Computed values

HSE06+D3 run on C7H7IN2Te (P-1, No. 2), at 2 GPa finished: volume = 12.1 Å³ per atom
r2SCAN+rVV10 run on PtSCl2 (P-1), +2.4% biaxial strain in the (100) plane finished: energy relative to the unstrained cell = 1.717 meV/atom, mean in-plane stress, positive in tension = 0.596 GPa
DFT (PBEsol) run on ordered GeSe0.5Te0.5, 2D form, -0.75% biaxial strain in its plane (remark: doubtful) finished: ionization potential = 4.07 eV
DFT (PBEsol) run on PtNi5Al6 (Cmmm, No. 65) finished: volume = 12.2 Å³ per atom
r2SCAN+D3(BJ) run on 1T-TiSe2, -0.75% uniaxial strain along [11-20] finished: mean transverse strain = 0.177 %
hybrid DFT (HSE06) run on TaCoNiGa (P-42m, No. 111) (remark: doubtful: it includes the strain energy of another functional's geometry) finished: formation energy = -0.40 eV per atom
hybrid DFT (HSE06) run on LiGaSnSe4 (I-4, No. 82) finished: computed smallest direct gap = 2.471 eV, hole mass (harmonic mean over directions) = 0.496 m_e
hybrid DFT (HSE06) run on orthorhombic MgSiN2 (Pna21, No. 33) finished: computed smallest direct gap = 6.044 eV, hole mass (harmonic mean over directions) = 1.324 m_e [experiment: MgSiN2 (Pna21): smallest direct gap = 6.35 eV (film, optical transmittance)]
SCAN+rVV10 run on Mg2Sc6O (Fm-3m, No. 225), -4.5% biaxial strain in the (110) plane finished: density of states within about 0.2 eV of the Fermi level = 0.961 states/eV per atom, energy relative to the unstrained cell = 44.25 meV/atom, mean in-plane stress, positive in tension = -7.663 GPa
DFT (PBEsol) run on PdNiGe2 (P21/m, No. 11), -1.2% uniaxial strain along [001] finished: density of states within about 0.2 eV of the Fermi level = 0.322 states/eV per atom, energy relative to the unstrained cell = 0.737 meV/atom, uniaxial stress, positive in tension = -1.417 GPa
SevenNet-l3i5 (machine-learned potential) run on SrCaIrGaO6 (Cm, No. 8), -2% uniaxial strain along [001] finished: energy relative to the unstrained cell = 2.799 meV/atom, uniaxial stress, positive in tension = -3.678 GPa
PET-MAD-S 1.6 (machine-learned potential) run on TiIr2 (Cmmm, No. 65) (remark: without LO-TO splitting) finished: highest zone-center phonon frequency = 335 cm⁻¹
DFT-LDA run on orthorhombic SiSe2, +3% biaxial strain in the (001) plane, other dimensions held (remark: without LO-TO splitting) finished: highest zone-center phonon frequency = 505 cm⁻¹ [experiment: unstrained SiSe2 (bulk chain structure of edge-sharing tetrahedra, Ibam): highest zone-centre phonon = 515 cm⁻¹ (Raman)]
PET-OMat-S (machine-learned potential) run on LuHfTi2N4 (P2/m, No. 10) finished: volume = 11.0 Å³ per atom
DFT (r2SCAN) run on MnNiGa (P63/mmc, No. 194) finished: density of states within about 0.2 eV of the Fermi level = 0.392 states/eV per atom, spin polarisation near the Fermi level = -3.87 %, largest spin moment on one atom = 3.838 μB
hybrid DFT (HSE06) run on NaBeAs (P4/nmm, No. 129) finished: computed band gap = 1.96 eV